Calculated properties

Formula	Space group	Case	Theory	Remark	Result	experiment
CaMg2Cu4	-	film, in (100) orientation,, ≈13-Å-thick layer with the outermost Cu substituted by Co, indices in the ordered crystal's lattice basis	DFT-r2SCAN	-	net magnetic moment μ 0.25 μ_B/atom	-
cubic perovskite BaNbO3	Pm-3m	-	PBEsol+DMFT	-	maximum long-time d-shell magnetic moment in the paramagnetic phase 0.193 Bohr magnetons; largest instantaneous d-shell moment m_inst 1.489 Bohr magnetons	-
tetragonal Ir3Ge	I4/mcm	-	DFT-HSE06	-	density of states N(E) averaged over approximately E_F ± 0.2 eV 0.437 states/eV per atom	-
monoclinic InGa5TeSe5	Cm	-	rev-vdW-DF2	-	cell volume per atom 26.8 Å³/atom	-
triclinic ordered GaP0.875As0.125	P1	Vac_Ga^{×} defect (site 5 of 8), periodic cell with 32 atoms	GAM	doubtful: the moment doesn't fit the electron count, so bands are partly filled on this k-mesh	net spin magnetic moment per cell 1.548 Bohr magnetons; maximum atom-resolved spin moment 0.274 Bohr magnetons	-
monoclinic ordered Cd2SnSe1.5S2.5	Pm	-	DFT-PBEsol	-	cell volume per atom 26.8 Å³/atom	-
Mg2LaNbN4	Pmn21	Pr substituting for La, 1 in 4	DFT-HSE06	doubtful	calculated max. energy gap near E_F 3.510 eV	-
MnPt2Al4	R-3m	-	DFT-PBEsol	-	density of states N(E) averaged over approximately E_F ± 0.4 eV 0.562 states/eV per atom; electron spin polarization in an energy window around E_F -61.00 %; maximum atom-resolved spin moment 2.177 Bohr magnetons	-
Ta4Pd	Fmmm	-	EAM (force field)	doubtful: it relaxed to a cell whose proportions differ from the given one's by over 8%	K_0 179 GPa	-
orthorhombic CrAlSe3	Cmc21	-	PBEsol+DMFT	-	maximum long-time d-shell magnetic moment in the paramagnetic phase 3.258 Bohr magnetons; largest instantaneous d-shell moment m_inst 3.453 Bohr magnetons	-
tetragonal ordered In0.5Al0.5Sb	P-4m2	Vac_In^{×} defect, periodic cell with 32 atoms	revTPSS	doubtful: the moment doesn't fit the electron count, so bands are partly filled on this k-mesh	net spin magnetic moment per cell 0.742 Bohr magnetons; maximum atom-resolved spin moment 0.024 Bohr magnetons	-
zincblende magnesium telluride	-	Ge_Te defect, 1 of 16 replaced	PET-OMat-S (machine-learned potential)	-	ΔE_sub 3.60 eV	-
trigonal Cs2NaVI6	P-3m1	Na_i^{×} defect, periodic cell with 30 atoms	DFT-PBEsol	-	density of states N(E) averaged over approximately E_F ± 0.4 eV 0.381 states/eV per atom; electron spin polarization in an energy window around E_F 99.92 %; net spin magnetic moment per cell 7 Bohr magnetons; maximum atom-resolved spin moment 2.254 Bohr magnetons	-
tetragonal Au3SnSb2 (100)	I4/mmm	d_slab = 6.0 Å	DFT-HSE06	-	density of states N(E) averaged over approximately E_F ± 0.2 eV 0.474 states/eV per atom	-
hexagonal Ca5ZnPb3 (11-20)	P63/mcm	d_slab = 9.4 Å	DFT-PBEsol	-	vacuum work function 3.38 eV	-
triclinic Cd5ZnSe6	P1	Al_Cd defect (site 1 of 5), 1 of 10 replaced	BEEF-vdW	-	calculated max. energy gap near E_F 0.667 eV; calculated ε(lowest unoccupied) − ε(highest occupied) 0.000 eV	-
orthorhombic VFe2Pb3	Cmmm	-	PET-OMat-S (machine-learned potential)	-	K_0 56 GPa	-
rhombohedral La5As4Bi	R-3m	-	DFT-r2SCAN	-	length of lattice vector a 4.435 Å; lattice parameter c 54.76 Å; density 6.425 g cm⁻³; mean NN distance 3.122 Å; shortest interatomic contact 3.096 Å	-
trigonal Sn2AsTe	P-3m1	Sn_As^{×} defect (site 1 of 2), supercell size: 36 atoms, reference: pure elements	DFT-PBEsol	-	defect formation enthalpy ΔH_f 0.15 eV	-
RhCu5	Cmmm	(100) surface, 3.7 Å film	DFT-PBEsol	doubtful	density of states N(E) averaged over approximately E_F ± 0.2 eV 0.682 states/eV per atom	-
monoclinic ordered Cs0.2Rb0.8F	C2/m	Vac_F^{×} defect (next to 1 Cs and 5 Rb), supercell size: 30 atoms, reference: pure elements	DFT-r2SCAN	-	defect formation enthalpy ΔH_f 6.37 eV	-
monoclinic ordered Cd0.25Zn0.75Se	Cm	In_Cd defect, 1 of 4 replaced	vdW-DF3-opt2	-	calculated max. energy gap near E_F 0.624 eV; calculated ε(lowest unoccupied) − ε(highest occupied) 0.000 eV	Cd0.25Zn0.75Se (alloy, F-43m): band gap = 2.46 eV (film, 15 K, photoluminescence)
Ag4TeSe3S2	Cm	-	PET-OMat-S (machine-learned potential)	-	K_0 44 GPa	-
cubic K2ZrTaO6	Fm-3m	N_i^{×} defect, periodic cell with 30 atoms	MVS	-	density of states N(E) averaged over approximately E_F ± 0.4 eV 0.073 states/eV per atom	-
antifluorite lithium sulphide	-	H_i^{×} defect, periodic cell with 48 atoms	HSE06@PBE	doubtful	calculated max. energy gap near E_F 1.904 eV	-
rhombohedral Ti2RhN (11-20)	R-3m	d_slab = 4.4 Å	DFT-HSE06	doubtful: it includes the strain energy of another functional's geometry	surface energy per unit area 2.45 J/m^2	-
monoclinic Ba2CN2I2 (010)	C2/m	d_slab = 7.1 Å	r²SCAN+SOC	-	ionization potential (IP) 5.05 eV	-
TiPdSi	Pnma	(001) surface, 11.0 Å film	DFT-r2SCAN	-	calculated E_g 0.00 eV	-
ZrCuGa	Pnma	(010) surface, 8.3 Å film	r²SCAN+rVV10	-	surface energy per unit area 2.18 J/m^2	-
trigonal FeCo6Pd (11-20)	P3m1	d_slab = 6.3 Å	DFT-PBEsol	-	density of states N(E) averaged over approximately E_F ± 0.2 eV 1.040 states/eV per atom; electron spin polarization in an energy window around E_F -67.57 %; maximum atom-resolved spin moment 2.891 Bohr magnetons	-
cubic BaSiF6 (barium silicofluoride)	Fm-3m	-	HISS+SOC	-	calculated E_g 10.13 eV	-
tetragonal Sc3IrRhSn	I4/mmm	-	SevenNet-0 (machine-learned potential)	-	cell volume per atom 19.0 Å³/atom	-